DFT results

| compound | symmetry | case | method | result | measured |
|---|---|---|---|---|---|
| Li2PdH3 | C2/m, no. 12 | - | DFT-r2SCAN | volume 8.6 Å³ per atom | - |
| Bi4As4O11S | Pc | - | r2SCAN+D4 | shear modulus 26 GPa; Young's modulus 62 GPa | - |
| PaAsSe | P4/nmm, no. 129 | - | DFT-PBEsol | shear modulus 53 GPa; Young's modulus 137 GPa | - |
| GaSiCN | R3m, no. 160 | temperature: 300, grain: 20 | Boltzmann equation in the hybrid HSE06 | mean lattice thermal conductivity at 300 K by the Boltzmann equation in HSE06 168.64 W/(m K); lattice thermal conductivity in its worst direction at 300 K by the Boltzmann equation in HSE06 138.68 W/(m K); ratio of the best direction's lattice thermal conductivity to the worst's at 300 K by the Boltzmann equation in HSE06 1.32; mean width of the phonons, as a share of their frequency, at 300 K by the Boltzmann equation in HSE06 0.27 %; share of the lattice thermal conductivity that is tunnelling between modes at 300 K by the Boltzmann equation in HSE06 0.22 %; mean lattice thermal conductivity in HSE06 at 300 K in grains of 20 nm 19.7 W/(m K) | - |
| InAlF4 | Pnma, no. 62 | - | DFT-r2SCAN | density 4.44 g/cm³; energy above competing phases 15 meV/atom; cohesive energy 4.76 eV/atom | - |
| (011)-oriented PtGa surface | Pnma, no. 62 | - | DFT-r2SCAN | work function 4.36 eV | - |
| hexagonal zinc(II) sulfide | - | - | DFT-r2SCAN | formation energy -0.98 eV per atom | ZnS (F-43m): formation enthalpy = -206.1 kJ/mol, or -1.068 eV/atom |
| In2AlSb3 | I-4m2, no. 119 | - | r2SCAN+rVV10 | density 5.26 g/cm³; energy above competing phases 8 meV/atom; cohesive energy 3.11 eV/atom | - |
| NiIr3Ge4 | Pm, no. 6 | - | DFT-r2SCAN | formation energy -0.34 eV per atom | - |
| Al7Sn2GeSiSb7 | P3m1, no. 156 | temperature: 300 | Boltzmann equation in r2SCAN+rVV10 | mean lattice thermal conductivity in r2SCAN with dispersion forces at 300 K 35.9 W/(m K); lattice thermal conductivity in its worst direction at 300 K by the Boltzmann equation in r2SCAN 27.27 W/(m K); ratio of the best direction's lattice thermal conductivity to the worst's at 300 K by the Boltzmann equation in r2SCAN 1.48; mean width of the phonons, as a share of their frequency, at 300 K by the Boltzmann equation in r2SCAN 0.24 % | - |
| fergusonite neodymium orthoniobate | - | - | DFT-r2SCAN | volume 13.4 Å³ per atom | volume = 13.14 Å³/atom (diffraction) |
| Pd4BH3 | Pbam, no. 55 | - | DFT-r2SCAN | net magnetic moment 0.00 μB per atom | - |